Relaxed structures from a DFT study of interstitial Ag in HfSiO4 (I41/amd)

They can include metastable forms and reference structures, such as a clean host or a free molecule. Learned potentials proposed many of the starting structures, and made any amorphous part.

A periodic cell (AgHf16O64Si16, charge -3), relaxed in r2SCAN with forces of up to 0.11 eV/Å left:
97
Lattice="6.5812 -6.5812 5.9708 6.5812 6.5812 5.9708 -6.5812 -6.5812 5.9708" pbc="T T T"
O 1.189 -1.181 2.401
O -1.062 -1.752 2.725
Hf 3.297 1.564 3.738
Si 0.348 -1.744 3.765
O 2 -2.473 4.008
O 3.356 -0.44 4.164
O 0.163 -0.482 4.838
O -0.179 -2.901 4.877
Si 3.261 -1.863 5.086
Hf -0.04 -4.922 5.253
O 4.498 -5.191 5.619
O 2.078 -4.99 5.643
O 2.104 1.609 5.632
O -2.075 -4.967 5.652
O -4.498 -4.915 5.664
O 4.533 1.649 5.661
O 4.5 -1.609 6.323
O 2.137 -1.73 6.363
Si -3.282 -4.957 6.722
Si 3.32 -5.014 6.712
Hf 0.028 -1.642 6.724
Hf 6.56 -1.612 6.718
Si 3.302 1.629 6.724
Hf 6.642 4.973 6.724
O 0.049 -6.139 7.124
O 6.424 -6.083 7.131
O 0.04 -3.732 7.123
O 6.547 -3.682 7.144
O 6.56 0.444 7.138
O 6.615 2.873 7.139
O -3.241 -6.172 7.782
O 3.307 -6.191 7.834
O 3.349 -3.777 7.766
O -3.294 -3.749 7.793
O 3.281 0.431 7.816
O 3.321 2.858 7.788
Hf -3.39 -8.226 8.239
Si 0.02 -4.927 8.206
Si 6.559 -4.902 8.223
Hf 3.281 -1.655 8.155
Si 6.513 1.644 8.205
Hf 3.47 -8.257 8.254
O 1.389 -8.159 8.633
O -1.024 -8.034 8.598
O -1.232 -1.851 8.57
O 7.803 -1.657 8.622
O 5.366 -1.632 8.645
O 1.187 -1.507 8.61
O -1.202 -4.925 9.277
O 1.24 -4.881 9.276
O 5.377 -4.93 9.347
O 7.815 -4.938 9.258
O 5.303 1.644 9.276
O 7.696 1.578 9.321
Ag -1.703 -9.95 9.711
Si 0.196 -8.058 9.709
Hf 3.313 -4.941 9.708
Si 6.594 -1.66 9.709
Si -0.076 -1.328 9.681
Hf 9.699 1.43 9.709
Hf 3.238 1.624 9.707
O 3.33 -9.456 10.14
O 3.372 -7.014 10.143
O 9.896 -2.958 10.143
O 3.324 -2.876 10.07
O 9.832 -0.568 10.098
O 3.315 -0.439 10.159
O -0.081 -2.734 10.721
O 0.22 -9.278 10.822
O 0.097 -6.865 10.787
O 6.62 -2.888 10.773
O 6.598 -0.45 10.796
O 0.481 -0.481 11.041
Hf 0.027 -11.639 11.178
Si 3.326 -8.235 11.212
Hf -0.002 -4.785 11.163
Si 3.351 -1.694 11.194
Si 9.896 -1.749 11.214
Hf 6.599 -4.972 11.264
O 2.064 -4.946 11.583
O 4.477 -4.905 11.653
O 2.114 -8.208 12.293
O 4.519 -8.215 12.296
O 2.168 -1.828 12.284
O 4.572 -1.706 12.273
O 8.695 -1.699 12.28
O 11.125 -1.645 12.28
Si 3.24 -4.933 12.706
Hf 6.641 -1.691 12.7
O 6.523 -6.114 13.056
O 6.643 -3.752 13.097
O 3.263 -6.178 13.772
O 3.065 -3.755 13.798
Hf 3.329 -8.298 14.163
Si 6.387 -4.989 14.332
O 7.81 -4.902 15.256
O 5.762 -6.244 15.409

A periodic cell (AgHf42O168Si42, charge -3), relaxed in r2SCAN:
253
Lattice="-13.1625 0 5.9708 -6.5812 -13.1625 0 3.2906 3.2906 14.927" pbc="T T T"
O -4.506 -8.24 0.339
Si -3.006 -4.881 0.757
O -6.587 -12.755 1.146
O -6.577 -10.32 1.156
O -9.885 -12.737 1.836
O -3.222 -6.143 1.83
O -3.535 -3.714 1.885
Si -6.579 -11.539 2.224
Hf -3.301 -1.695 2.243
Si -6.573 -4.955 2.251
O -7.796 -8.244 2.641
O -5.362 -8.231 2.652
O -1.197 -1.724 2.673
O -5.371 -1.621 2.66
O -11.946 -11.527 3.318
O -7.794 -11.535 3.311
O -7.794 -4.938 3.322
O -5.387 -4.993 3.357
Hf -9.872 -11.533 3.718
Si -6.584 -8.235 3.722
Hf -3.304 -4.93 3.725
Si -6.587 -1.642 3.734
Hf -9.889 -4.944 3.762
O -9.871 -9.466 4.145
O -9.858 -7.042 4.132
O -3.302 -7.012 4.143
O -3.299 -2.868 4.176
O -9.881 -2.843 4.162
O -3.28 -0.434 4.151
O -13.148 -9.461 4.808
O -6.586 -9.453 4.799
O -13.095 -7.028 4.847
O -6.597 -7.027 4.813
O -6.573 -2.861 4.811
O -6.583 -0.43 4.819
O -0.043 -0.42 4.829
Hf -13.163 -11.518 5.227
Hf -6.585 -11.524 5.216
Si -9.871 -8.246 5.219
Hf -6.59 -4.941 5.218
Si -9.857 -1.625 5.234
Si -3.288 -1.643 5.234
Hf -13.22 -4.931 5.486
O -17.668 -11.553 5.635
O -15.231 -11.517 5.643
O -11.089 -11.529 5.638
O -8.658 -11.517 5.636
O -11.043 -5.025 5.62
O -4.524 -4.937 5.648
O -8.633 -4.938 5.666
O -2.086 -4.946 5.684
O -11.075 -8.258 6.313
O -15.237 -8.208 6.26
O -8.655 -8.235 6.299
O -4.517 -8.227 6.292
O -11.047 -1.568 6.334
O -8.632 -1.646 6.305
O -4.508 -1.634 6.312
O -2.078 -1.65 6.315
Si -16.452 -11.517 6.717
Si -9.873 -11.521 6.716
Hf -13.152 -8.202 6.722
Hf -6.588 -8.226 6.707
Si -9.872 -4.94 6.729
Si -3.312 -4.935 6.727
Hf -6.585 -1.649 6.723
Hf -13.133 -1.715 6.755
O -13.158 -10.301 7.127
O -6.591 -10.296 7.118
O -6.582 -6.158 7.13
O -14.564 -4.341 7.09
O -6.575 -3.717 7.136
O -6.574 0.428 7.135
O -0.01 0.436 7.122
O -13.048 -6.198 7.232
O -12.467 -3.655 7.289
O -16.455 -10.291 7.784
O -9.869 -10.307 7.797
O -9.883 -6.16 7.811
O -3.33 -6.152 7.807
O -9.807 -3.724 7.811
O -3.317 -3.718 7.807
O -9.845 0.441 7.812
O -3.294 0.427 7.798
Si -13.156 -11.513 8.208
Si -6.591 -11.513 8.198
Hf -16.45 -8.188 8.191
Hf -9.881 -8.231 8.211
Hf -3.297 -8.215 8.199
Si -6.601 -4.939 8.207
Si -13.268 -4.812 8.183
Hf -9.879 -1.649 8.224
Hf -3.299 -1.647 8.207
O -11.938 -8.276 8.641
O -14.379 -8.24 8.615
O -7.805 -8.225 8.611
O -5.376 -8.23 8.611
O -7.801 -1.641 8.622
O -5.371 -1.644 8.629
O -1.24 -1.617 8.606
O -11.907 -1.527 8.698
O -18.528 -11.533 9.279
O -14.372 -11.513 9.284
O -11.94 -11.519 9.288
O -7.812 -4.951 9.282
O -5.382 -4.94 9.288
O -1.227 1.656 9.275
O 1.211 1.652 9.262
O -12.012 -4.982 9.353
O -14.372 -4.922 9.43
Hf -16.45 -11.518 9.692
Si -13.168 -8.239 9.699
Si -6.592 -8.223 9.691
Hf -9.947 -4.946 9.685
Hf -3.318 -4.945 9.705
Si -13.148 -1.64 9.728
Si -6.592 -1.646 9.705
Si -0.039 -1.626 9.701
Hf -3.284 1.638 9.709
O -9.862 -9.462 10.12
O -16.451 -9.444 10.108
O -9.877 -7.036 10.107
O -3.312 -7.004 10.122
O -9.889 -2.868 10.131
O -3.315 -2.87 10.119
O -9.841 -0.424 10.138
O -3.311 -0.437 10.121
O -13.175 -9.461 10.774
O -6.621 -9.434 10.771
O -13.178 -7.047 10.801
O -6.576 -7.013 10.771
O -6.596 -2.87 10.771
O -13.133 -2.846 10.816
O -6.591 -0.427 10.776
O -0.076 -0.412 10.778
Si -16.459 -8.23 11.186
Si -9.872 -8.242 11.195
Si -3.293 -8.238 11.185
Hf -13.171 -4.948 11.182
Hf -6.603 -4.939 11.176
Si -3.359 -1.656 11.196
Si -9.876 -1.649 11.217
Hf -6.582 1.639 11.192
Hf 0.025 1.665 11.191
O -17.675 -11.507 11.586
O -15.235 -11.501 11.593
O -11.095 -4.998 11.591
O -8.656 -4.996 11.57
O -2.123 -4.993 11.58
O -4.531 -4.942 11.614
O -4.505 1.633 11.61
O -2.076 1.63 11.614
O 2.026 1.86 11.565
O -4.511 -8.263 12.26
O -15.247 -8.223 12.273
O -11.091 -8.248 12.268
O -8.656 -8.234 12.274
O -8.647 -1.661 12.275
O -4.563 -1.656 12.267
O -2.168 -1.665 12.302
O -11.1 -1.635 12.281
Si -9.87 -4.989 12.641
Hf -13.164 -8.227 12.674
Hf -6.583 -8.236 12.683
Si -3.313 -4.978 12.695
Hf -6.596 -1.652 12.706
Hf -13.148 -1.65 12.698
Hf -0.158 -1.632 12.721
Si -9.877 1.64 12.665
Si -3.29 1.63 12.694
O -13.147 -10.298 13.083
O -6.615 -10.288 13.11
O -13.156 -6.166 13.109
O -6.573 -6.17 13.089
O -13.165 -3.717 13.124
O -6.588 -3.737 13.089
O -6.573 0.434 13.091
O 0.053 0.447 13.108
O -16.462 -10.286 13.729
O -9.866 -6.187 13.74
O -9.868 -3.751 13.657
O -9.877 0.437 13.733
O -9.877 -10.309 13.764
O -3.296 -6.202 13.761
O -3.281 -3.75 13.768
O -3.295 0.413 13.774
Hf -3.288 -8.368 14.153
Hf -9.87 -8.239 14.191
Si -6.564 -4.953 14.165
Si -13.171 -4.946 14.182
Hf -3.241 -1.659 14.23
Si -6.564 1.652 14.167
Si -0.001 1.663 14.196
Hf -9.841 -1.697 14.265
O -5.363 -8.255 14.585
O -14.379 -8.227 14.584
O -11.947 -8.231 14.582
O -7.795 -8.228 14.596
O -5.328 -1.658 14.61
O -11.963 -1.628 14.619
O -7.742 -1.646 14.568
O -1.147 -1.577 14.647
O -14.409 -4.977 15.242
O -7.772 -4.978 15.244
O -5.35 -4.946 15.244
O -7.786 1.691 15.225
O -5.351 1.651 15.245
O -1.244 1.654 15.245
O -11.967 -4.948 15.274
O 1.175 1.677 15.316
Hf -9.847 -4.896 15.593
Hf -9.861 1.704 15.617
Si -13.16 -8.234 15.661
Si -6.575 -8.241 15.673
Hf -3.286 -4.975 15.662
Si -6.557 -1.644 15.683
Hf -3.293 1.632 15.684
O -9.777 -2.963 15.881
O -16.45 -9.396 16.02
O -9.716 -0.349 15.964
O -9.875 -9.454 16.087
O -9.881 -7.027 16.082
O -3.271 -2.879 16.091
O -3.289 -0.439 16.109
O -13.124 -9.438 16.743
O -13.177 -7.024 16.746
O -6.564 -7.018 16.747
O -13.317 -2.895 16.691
O -6.559 -2.872 16.747
O -6.556 -0.407 16.732
Si -9.872 -8.231 17.163
Hf -13.229 -4.98 17.156
Hf -6.586 -4.933 17.156
Hf -6.605 1.654 17.163
O -8.65 -4.963 17.573
O -11.113 -4.92 17.633
Ag -11.072 -2.533 17.591
Si -9.788 -0.65 17.593
O -4.507 1.644 17.581
O -8.609 1.854 17.552
O -15.236 -8.258 18.229
O -11.084 -8.228 18.249
O -8.539 -1.49 18.26
Si -9.894 1.41 18.59
Hf -13.16 -8.249 18.655
Si -9.841 -4.943 18.673
O -13.338 -3.803 18.983
O -13.175 -6.197 19.079
O -6.527 2.877 19.081
O -9.865 2.739 19.708
O -9.99 0.405 20.001
Si -13.187 -4.948 20.127
O -12.043 -2.006 20.215

A periodic cell (AgHf16O64Si16, charge -4, atomic moments summing to 0.8 μB), relaxed in r2SCAN with forces of up to 0.30 eV/Å left:
97
Lattice="6.5812 -6.5812 5.9708 6.5812 6.5812 5.9708 -6.5812 -6.5812 5.9708" pbc="T T T"
O 1.196 -1.671 2.652
O -1.281 -1.963 2.804
Hf 3.422 1.587 3.666
Si 0.006 -1.742 3.768
O 3.237 -2.891 4.126
O 3.283 -0.47 4.107
O 0.106 -2.967 4.842
O 0.045 -0.532 4.857
Hf 0.043 -5.092 5.203
Si 3.281 -1.677 5.198
O 2.126 -5.082 5.575
O -2.02 -4.914 5.583
O 4.488 -4.917 5.622
O -4.4 -4.848 5.552
O 2.093 1.534 5.642
O 4.519 1.596 5.613
O 4.528 -1.643 6.226
O 2.102 -1.648 6.31
Si -3.226 -4.948 6.668
Hf 0.027 -1.739 6.714
Hf 6.588 -1.643 6.712
Si 3.3 1.58 6.695
Hf 6.557 5.012 6.746
Si 3.237 -5.151 6.865
O -0.166 -6.218 7.034
O 7.059 -6.005 6.967
O 6.674 -3.682 7.028
O 0.157 -3.814 7.11
O 6.618 0.424 7.103
O 6.626 2.846 7.146
O -3.219 -6.192 7.718
O -3.194 -3.752 7.769
O 3.286 -3.691 7.755
O 3.324 0.387 7.786
O 3.272 2.794 7.774
O 1.989 -5.764 7.984
Hf -3.312 -8.268 8.178
Hf 3.189 -8.311 8.186
Ag 4.884 -6.269 8.221
Si 0.324 -5.064 8.185
Hf 3.334 -1.688 8.181
Si 6.621 1.616 8.201
Si 6.662 -4.814 8.263
O 5.367 -1.498 8.529
O 1.137 -8.303 8.586
O -1.28 -8.244 8.65
O 7.794 -1.771 8.607
O -1.214 -1.739 8.59
O 1.222 -1.662 8.654
O -1.078 -5.084 9.22
O 7.983 -4.931 9.271
O 5.394 1.614 9.261
O 7.843 1.552 9.267
O 5.886 -3.662 9.401
O 1.125 -4.473 9.563
Si -0.045 -8.229 9.692
Hf 3.124 -4.831 9.698
Si 6.527 -2.005 9.673
Si -0.024 -1.666 9.703
Hf 3.316 1.644 9.684
Hf 9.925 1.597 9.773
O 3.202 -9.456 10.095
O 3.186 -7.021 10.092
O 9.868 -2.928 10.104
O 3.315 -2.797 10.095
O 9.931 -0.516 10.096
O 3.301 -0.391 10.144
O 0.06 -6.995 10.743
O 6.476 -0.608 10.703
O -0.052 -0.417 10.742
O -0.011 -9.434 10.758
O -0.117 -2.804 10.851
Hf 6.645 -4.897 11.085
O 7.086 -2.828 11.05
Hf 0.039 -11.511 11.218
Si 3.272 -8.236 11.166
Hf 0.009 -4.874 11.225
Si 9.894 -1.719 11.198
Si 3.305 -1.615 11.195
O 4.542 -4.943 11.523
O 2.1 -4.98 11.687
O 4.52 -8.287 12.208
O 2.093 -8.226 12.286
O 11.078 -1.912 12.266
O 2.101 -1.651 12.269
O 4.523 -1.736 12.256
O 8.727 -1.507 12.324
Si 3.376 -4.978 12.68
Hf 6.599 -1.672 12.661
O 6.577 -6.239 13.124
O 6.525 -3.782 13.126
O 3.393 -6.21 13.744
O 3.349 -3.76 13.758
Hf 3.274 -8.273 14.171
Si 6.58 -5.009 14.172
O 7.815 -4.974 15.234
O 5.377 -4.979 15.265

A periodic cell (AgHf16O64Si16, charge -4, atomic moments summing to 0.8 μB), relaxed in r2SCAN with forces of up to 0.20 eV/Å left:
97
Lattice="6.5812 -6.5812 5.9708 6.5812 6.5812 5.9708 -6.5812 -6.5812 5.9708" pbc="T T T"
O 1.239 -1.655 2.684
O -1.199 -1.515 2.69
Si 0.014 -1.653 3.742
Hf 3.349 1.615 3.874
O 3.282 -0.489 4.128
O 3.33 -2.898 4.154
O -0.008 -2.9 4.778
O -0.001 -0.463 4.841
Hf 0.053 -4.989 5.246
Si 3.283 -1.674 5.229
O 4.641 1.526 5.477
O 4.516 -4.974 5.645
O 2.043 1.439 5.579
O -2.032 -4.894 5.683
O 2.104 -4.801 5.67
O -4.479 -4.939 5.753
O 2.057 -1.683 6.297
O 4.503 -1.639 6.301
Si 3.308 -4.918 6.742
Hf 6.574 -1.685 6.717
Hf -0.02 -1.649 6.724
Hf 6.524 4.898 6.749
Si -3.235 -4.943 6.782
O -0.061 -6.16 7.117
O 0.052 -3.719 7.124
O 6.637 0.359 7.144
O 6.578 -6.167 7.152
O 6.577 -3.731 7.168
Si 2.324 1.949 7.168
O 6.864 2.788 7.219
Ag 4.492 2.751 7.294
O -3.233 -6.184 7.821
O 3.323 -3.691 7.811
O 3.4 -6.077 7.886
O -3.253 -3.731 7.861
O 3.071 0.376 7.882
Hf -3.264 -8.25 8.211
Hf 3.242 -8.201 8.172
Si 6.61 -4.96 8.23
Si 0.022 -4.949 8.173
Hf 3.258 -1.581 8.227
Si 6.729 1.537 8.254
O 1.189 -8.273 8.641
O 5.337 -1.686 8.612
O 7.764 -1.649 8.621
O -1.232 -8.224 8.659
O -1.23 -1.721 8.65
O 1.191 -1.687 8.668
O -1.184 -4.926 9.225
O 1.239 -4.973 9.257
O 7.824 -4.978 9.286
O 5.401 -4.93 9.321
O 5.494 1.528 9.334
O 7.912 1.511 9.348
Si -0.024 -8.275 9.712
Hf 3.312 -4.943 9.714
Si -0.03 -1.692 9.739
Si 6.541 -1.663 9.691
Hf 3.302 1.587 9.731
Hf 10.011 1.584 9.703
O 3.254 -9.465 10.095
O 9.875 -0.483 10.062
O 3.26 -7.027 10.152
O 3.289 -2.893 10.156
O 9.767 -2.843 10.164
O 3.32 -0.474 10.178
O -0.018 -9.474 10.81
O 0.044 -7.061 10.781
O -0.02 -2.91 10.816
O 6.635 -2.885 10.753
O -0.038 -0.502 10.837
O 6.458 -0.458 10.753
Hf -0.006 -4.998 11.139
Hf 0.016 -11.578 11.23
Si 3.276 -8.27 11.196
Hf 6.57 -4.973 11.199
Si 3.309 -1.689 11.247
Si 9.639 -1.645 11.326
O 2.103 -4.982 11.604
O 4.495 -4.994 11.571
O 8.539 -0.751 12.175
O 2.067 -8.282 12.288
O 4.503 -8.291 12.262
O 2.078 -1.683 12.304
O 4.529 -1.677 12.305
O 10.993 -1.453 12.251
O 8.78 -2.881 12.565
Si 3.315 -4.973 12.683
Hf 6.734 -1.714 12.659
O 6.458 -6.231 13.126
O 6.251 -3.712 13.072
O 3.334 -6.201 13.741
O 3.311 -3.769 13.772
Si 6.829 -4.919 14.123
Hf 3.283 -8.264 14.252
O 5.47 -4.952 15.244
O 7.766 -5.104 15.541

A periodic cell (AgHf16O64Si16, atomic moments summing to 0.8 μB), relaxed in r2SCAN:
97
Lattice="6.5812 -6.5812 5.9708 6.5812 6.5812 5.9708 -6.5812 -6.5812 5.9708" pbc="T T T"
O -1.214 -1.709 2.65
O 1.221 -1.867 2.671
Si 0.011 -1.703 3.726
Hf 3.355 1.664 3.728
O 3.284 -0.438 4.092
O 3.32 -2.877 4.162
O -0.004 -2.883 4.841
O 0.021 -0.446 4.766
Hf 0.053 -4.948 5.205
Si 3.298 -1.63 5.206
O 2.093 -4.954 5.628
O 4.501 -4.903 5.581
O -1.987 -4.824 5.556
O -4.404 -4.75 5.64
O 2.09 1.629 5.615
O 4.518 1.608 5.63
O 2.086 -1.637 6.291
O 4.522 -1.616 6.279
Si 3.314 -4.942 6.697
Si -3.105 -4.759 6.699
Hf 0.012 -1.655 6.708
Hf 6.602 -1.642 6.699
Si 3.297 1.626 6.707
Hf 6.508 4.797 6.698
Ag -4.784 -6.58 6.993
O 0.028 -6.153 7.125
O 6.234 -6.089 7.139
O 0.015 -3.72 7.14
O 6.592 -3.696 7.11
O 6.627 0.389 7.116
O 6.566 2.781 7.096
O 3.32 -6.152 7.779
O -2.854 -5.957 7.814
O 3.319 -3.717 7.75
O -3.224 -3.605 7.807
O 3.292 0.419 7.8
O 3.294 2.848 7.781
Hf -3.214 -8.335 8.215
Hf 3.303 -8.232 8.201
Si 0.03 -4.939 8.209
Si 6.525 -4.888 8.21
Hf 3.312 -1.656 8.194
Si 6.603 1.593 8.197
O -1.167 -8.237 8.607
O 1.25 -8.227 8.616
O 1.238 -1.673 8.632
O -1.198 -1.601 8.611
O 5.386 -1.634 8.601
O 7.816 -1.645 8.622
O 7.811 -4.954 9.224
O -1.147 -4.9 9.334
O 1.257 -4.936 9.273
O 5.372 -4.864 9.335
O 5.383 1.604 9.255
O 7.817 1.625 9.278
Si 0.037 -8.226 9.688
Hf 3.31 -4.945 9.687
Si 6.593 -1.653 9.692
Si 0.01 -1.639 9.699
Hf 3.321 1.648 9.686
Hf 9.888 1.641 9.692
O 3.418 -2.883 10.022
O 3.31 -9.43 10.085
O 3.323 -7.008 10.096
O 9.873 -2.86 10.123
O 9.881 -0.423 10.12
O 3.264 -0.446 10.167
O 0.01 -9.443 10.761
O 0.025 -7.012 10.761
O -0.086 -2.876 10.753
O 6.605 -2.869 10.773
O 0.029 -0.427 10.791
O 6.579 -0.439 10.775
Hf -0.035 -11.488 11.165
Si 3.311 -8.221 11.178
Hf 0.027 -4.95 11.18
Hf 6.603 -4.949 11.183
Si 3.304 -1.742 11.169
Si 9.852 -1.645 11.19
O 2.103 -4.959 11.587
O 4.537 -4.947 11.619
O 2.064 -2.146 12.128
O 2.089 -8.214 12.251
O 4.528 -8.212 12.255
O 4.508 -1.68 12.271
O 11.055 -1.657 12.275
O 8.64 -1.635 12.265
Si 3.31 -4.951 12.673
Hf 6.589 -1.649 12.676
O 6.62 -6.16 13.086
O 6.616 -3.727 13.097
O 3.294 -6.16 13.755
O 3.353 -3.778 13.799
Hf 3.305 -8.179 14.187
Si 6.617 -4.947 14.169
O 5.395 -4.951 15.249
O 7.816 -4.946 15.272

A periodic cell (AgHf16O64Si16, charge +2, net moment 1 μB), relaxed in HSE06 with forces of up to 0.14 eV/Å left:
97
Lattice="6.5812 -6.5812 5.9708 6.5812 6.5812 5.9708 -6.5812 -6.5812 5.9708" pbc="T T T"
Ag 1.643 0.233 1.522
O -1.215 -1.719 2.652
O 1.219 -1.706 2.656
Si -0.011 -1.666 3.741
Hf 3.353 1.683 3.788
O 3.271 -0.441 4.092
O 3.327 -2.869 4.164
O 0.021 -2.86 4.825
O -0.014 -0.415 4.771
Hf 0.045 -4.937 5.208
Si 3.285 -1.625 5.221
O 2.087 -4.946 5.645
O 4.489 -4.933 5.629
O -2.008 -4.811 5.559
O 2.078 1.633 5.607
O 4.496 1.64 5.645
O -4.458 -4.922 5.736
O 2.072 -1.633 6.294
O 4.501 -1.608 6.291
Si 3.289 -4.935 6.731
Si -3.116 -4.798 6.683
Hf -0.001 -1.649 6.728
Hf 6.579 -1.623 6.714
Si 3.269 1.639 6.716
Hf 6.455 4.78 6.689
O -0.019 -6.147 7.131
O 0.001 -3.719 7.147
O 6.505 -3.697 7.097
O 6.595 0.414 7.126
O 6.575 2.808 7.115
O 6.251 -6.113 7.215
O -2.962 -6.113 7.726
O 3.306 -6.145 7.808
O -3.224 -3.699 7.837
O 3.288 -3.718 7.794
O 3.27 0.433 7.798
O 3.267 2.855 7.787
Hf 3.275 -8.225 8.231
Si 0 -4.937 8.208
Si 6.393 -4.793 8.25
Hf 3.286 -1.646 8.209
Si 6.588 1.607 8.211
Hf -3.167 -8.385 8.253
O -1.176 -8.261 8.635
O 1.228 -8.212 8.624
O 5.361 -1.661 8.632
O 7.788 -1.657 8.626
O -1.215 -1.614 8.648
O 1.213 -1.63 8.644
O 7.746 -4.921 9.187
O -1.2 -4.93 9.311
O 1.201 -4.947 9.294
O 5.371 1.626 9.26
O 7.801 1.641 9.283
O 5.295 -4.807 9.382
Si 0.038 -8.23 9.708
Hf 3.239 -4.936 9.733
Si 6.578 -1.652 9.707
Si 0.001 -1.625 9.718
Hf 3.311 1.649 9.664
Hf 9.864 1.615 9.722
O 3.263 -9.445 10.122
O 3.299 -7.016 10.127
O 3.254 -2.857 10.121
O 9.847 -2.861 10.134
O 9.861 -0.437 10.134
O 3.308 -0.413 10.16
O 0.022 -9.442 10.773
O 0.006 -7.018 10.774
O -0.034 -2.868 10.777
O 6.61 -2.868 10.786
O 0.011 -0.44 10.846
O 6.568 -0.439 10.783
Hf -0.059 -11.48 11.148
Si 3.291 -8.231 11.202
Hf 0.005 -4.968 11.189
Hf 6.554 -4.938 11.247
Si 3.297 -1.657 11.197
Si 9.831 -1.648 11.201
O 2.066 -4.94 11.628
O 4.496 -4.957 11.65
O 2.079 -8.237 12.281
O 4.506 -8.237 12.278
O 2.068 -1.669 12.288
O 4.501 -1.721 12.285
O 11.045 -1.679 12.274
O 8.641 -1.63 12.285
Si 3.28 -4.976 12.699
Hf 6.594 -1.646 12.681
O 6.595 -6.149 13.109
O 6.599 -3.728 13.119
O 3.272 -6.168 13.785
O 3.291 -3.772 13.791
Hf 3.289 -8.205 14.19
Si 6.597 -4.943 14.191
O 5.371 -4.942 15.263
O 7.79 -4.95 15.297

A periodic cell (AgHf16O64Si16, net moment 1 μB), relaxed in HSE06 with forces of up to 0.13 eV/Å left:
97
Lattice="6.5812 -6.5812 5.9708 6.5812 6.5812 5.9708 -6.5812 -6.5812 5.9708" pbc="T T T"
O -1.191 -1.657 2.632
O 1.231 -1.645 2.653
Si 0.011 -1.637 3.721
Hf 3.354 1.626 3.728
O 3.3 -2.864 4.153
O 3.291 -0.435 4.154
O -0.002 -2.847 4.801
O 0.025 -0.425 4.8
Hf 0.056 -4.922 5.205
Si 3.273 -1.645 5.221
O -4.398 -5.118 5.65
O -1.989 -5.051 5.556
O 4.5 -4.969 5.584
O 2.1 -4.917 5.63
O 2.095 1.661 5.617
O 4.516 1.682 5.632
O 2.064 -1.656 6.293
O 4.474 -1.634 6.302
Si -3.1 -5.116 6.699
Si 3.316 -4.931 6.697
Hf 0.005 -1.64 6.704
Hf 6.517 -1.508 6.703
Si 3.299 1.663 6.705
Hf 6.602 4.934 6.7
O 6.595 -6.168 7.112
O 0.015 -6.147 7.141
O 6.241 -3.783 7.142
O 0.029 -3.722 7.127
O 6.566 0.512 7.1
O 6.627 2.898 7.118
O 3.319 -6.15 7.75
O -3.224 -6.263 7.806
O -2.858 -3.917 7.804
O 3.322 -3.724 7.778
O 3.295 0.446 7.778
O 3.292 2.866 7.796
Hf -3.277 -8.276 8.217
Hf 3.312 -8.217 8.195
Si 6.523 -4.982 8.211
Si 0.03 -4.932 8.208
Hf 3.303 -1.641 8.202
Si 6.603 1.698 8.197
O -1.194 -8.272 8.614
O 1.233 -8.198 8.634
O -1.168 -1.636 8.609
O 1.243 -1.644 8.617
O 5.37 -1.582 8.626
O 7.794 -1.422 8.647
O 7.808 -4.913 9.218
O -1.145 -4.97 9.33
O 5.375 -5.008 9.334
O 1.252 -4.934 9.271
O 5.388 1.689 9.253
O 7.814 1.667 9.275
Si 0.01 -8.232 9.701
Hf 3.31 -4.927 9.688
Si 0.034 -1.645 9.687
Si 6.59 -1.586 9.7
Hf 3.323 1.643 9.684
Hf 9.889 1.649 9.69
O 3.418 -6.991 10.023
O 3.322 -2.859 10.099
O 9.863 -2.849 10.065
O 3.308 -0.444 10.089
O 9.899 -0.418 10.135
O 3.26 -9.422 10.168
O 6.602 -2.841 10.737
O 0.032 -9.439 10.79
O -0.086 -6.998 10.751
O 0.024 -2.855 10.758
O 0.01 -0.432 10.759
O 6.576 -0.41 10.813
Hf -0.034 -11.545 11.165
Si 3.301 -8.129 11.168
Hf 0.03 -4.922 11.182
Hf 6.603 -4.923 11.183
Si 3.31 -1.65 11.178
Si 9.878 -1.661 11.176
O 2.108 -4.911 11.589
O 4.533 -4.924 11.62
O 2.067 -7.73 12.125
O 2.093 -1.658 12.249
O 11.098 -1.675 12.247
O 4.501 -8.196 12.266
O 4.522 -1.659 12.254
O 8.671 -1.655 12.26
Si 3.311 -4.922 12.673
Hf 6.592 -1.636 12.68
Ag 1.795 -9.891 12.953
O 6.616 -6.14 13.099
O 6.622 -3.717 13.09
O 3.352 -6.093 13.794
O 3.295 -3.717 13.752
Hf 3.358 -8.121 14.181
Si 6.617 -4.925 14.171
O 5.398 -4.92 15.247
O 7.814 -4.925 15.271
